DFT results

tetragonal GeO2, +0.5% biaxial strain in the (001) plane
functional: GW (G₀W₀@PBEsol)
calculated band gap: 3.60 eV
observed: unstrained GeO2 (rutile, P42/mnm): band gap 4.6 eV

trigonal ordered InP0.25Sb0.75 (space group P3m1), on the lattice of In4AsSb3
functional: SCAN
calculated band gap: 0.00 eV

cubic PbTiO3 (space group Pm-3m), started as Pmmm
functional: PBE+U
calculated band gap: 2.14 eV

hexagonal ZnSe
functional: PBE0@PBE
calculated band gap: 2.88 eV
observed: band gap 2.8 eV (wurtzite, 0 K, direct)

orthorhombic Li2AgSb (space group Cmcm)
functional: revPBE+D3(BJ)
calculated band gap: 0.24 eV

trigonal Cd3Se2Te (space group P3m1)
functional: DFT-PBEsol
remark: doubtful: the gap is so narrow that the bands may be crossed or inverted
calculated band gap: 0.06 eV

CaLa2Ti (space group P-3m1), on the lattice of CaLa2Zr
functional: DFT-PBE
calculated band gap: 0.00 eV

C5Si3 (space group P3m1)
functional: RPBE
calculated band gap: 0.00 eV

tetragonal Ba2NbPbO6 (space group P4/mmm)
functional: SCAN
calculated band gap: 0.00 eV

delafossite PdCoO2, -1.5% uniaxial strain along [11-20]
functional: PW91
calculated band gap: 0.00 eV
observed: unstrained PdCoO2 (delafossite, R-3m): band gap 0 eV (metallic, no gap)

trigonal RuZrMo4N6 (space group P3m1), -1% uniaxial strain along [1-100]
functional: DFT-PBE
calculated band gap: 0.00 eV

RuO4 (space group C2/c), at 8 GPa
functional: HSE06@PBE
calculated band gap: 3.25 eV